Calculated properties

Crystal	Symmetry	System	expt.	Functional	Remark	Result
ordered AlP0.5As0.5	No. 198	-	-	PET-OMAD-S (machine-learned potential)	-	lowest optical phonon at the zone centre (negative if imaginary) 84.44 cm⁻¹
Pb2LaNbO6	No. 25	-	-	WC	-	calculated smallest direct gap 1.991 eV
2H-cuprous aluminate	No. 194	-	volume 9.99 Å³/atom (diffraction)	DFT-PBE	-	volume 10.4 Å³ per atom
tetragonal zirconium dioxide	-	under uniaxial strain of +2% in the [110] direction	unstrained ZrO2 (tetragonal, P42/nmc): highest zone-centre phonon 648 cm⁻¹ (powder, Raman spectroscopy)	DFT-PBEsol	without LO-TO splitting	top optical phonon 636 cm⁻¹